Computed values

crystal	symmetry	experiment	functional	remark	volume [Å³ per atom]
Nb2Cr2CN	P4mm	-	DFT (LDA)	-	10.9
Mg2Sn (dimagnesium stannide)	P-62m	Mg2Sn (Fm-3m): volume 25.73 Å³/atom (diffraction)	DFT (LDA)	-	22.3
Co2Cr3FeO8	R-3m	-	SevenNet-0 (machine-learned potential)	not the ground state	11.0
PbCd2Sn2S5	I4/mmm	-	PET-OMat-S (machine-learned potential)	-	23.9
rock salt titanium(IV) carbide	-	volume 10.13 Å³/atom (diffraction)	DFT (LDA)	-	9.6
SrCuO2	Cmcm	-	MACE-MPA-0 (machine-learned potential)	-	14.7
TiSiC2	P63mc	-	PET-OMAD-S (machine-learned potential)	-	11.6
Cs3KAg2SbBi	Pm	-	PET-MAD-S 1.6 (machine-learned potential)	-	41.0
ordered Sc0.75Al0.25N	P-43m	-	DFT-PBEsol	-	13.2
CuPt-ordered In0.5Ga0.5Sb	-	-	DFT-PBE	-	33.0
HfZrSnSe6	P312	-	PET-OMat-S+D3(BJ) (machine-learned potential)	-	25.0
ordered Mg0.25Cd0.5Zn0.25S	Amm2	-	DFT-PBE	-	24.9
NaBiSeTe	R3m	-	DFT-PBE	-	30.5
cubic gallium(III) antimonide	-	-	DFT-PBEsol	-	28.6
C49 zirconium disilicide	-	volume 16.71 Å³/atom (diffraction)	DFT-PBEsol	-	16.3
CaPd2Si2	Fmmm	-	DFT-PBE	-	17.7
zinc-blende GaP	F-43m	volume 20.24 Å³/atom (diffraction)	PET-OMAD-S (machine-learned potential)	-	20.1
Co (cobalt metal)	Fm-3m	volume 11.17 Å³/atom (diffraction)	DFT-PBE	-	10.9
zinc blende tin monocarbide	F-43m	-	optB88-vdW	-	17.0
Na2Se (disodium selenide)	I4/mmm	Na2Se (Fm-3m): volume 26.31 Å³/atom (diffraction)	DFT-PBEsol	-	25.9
LiAgF4	P2_1/c	-	SevenNet-l3i5 (machine-learned potential)	-	14.3
ordered In0.5Al0.5S0.25Se0.75	P3m1	-	PET-OMat-S+D3(BJ) (machine-learned potential)	-	25.7
galena (lead monosulfide)	Fm-3m	volume 25.86 Å³/atom (120 K, diffraction)	PET-MAD-S 1.6 (machine-learned potential)	-	26.8
CaSiTe3	R3m	-	optB88-vdW	-	30.5
MnCuCdAl	P4mm	-	DFT-PBEsol	-	14.3
Sc3AlGa4S12	R3	-	DFT-PBE	-	19.8
AuAg2	P-3m1	-	PET-OMat-S (machine-learned potential)	-	17.8
In5AlGa2P3Sb5	Pm	-	DFT-r2SCAN	-	29.1
SiC (carborundum)	P-6m2	SiC (R3m): volume 10.36 Å³/atom (diffraction)	SevenNet-l3i5 (machine-learned potential)	-	11.3
Ba3Pd6P3SbAs2	Cm	-	PET-OMAD-S (machine-learned potential)	-	21.2
CoAgAl2	P4/mmm	-	PET-OMat-S (machine-learned potential)	-	14.1
NiPt5GeSi5	Pm	-	SevenNet-0 (machine-learned potential)	-	14.7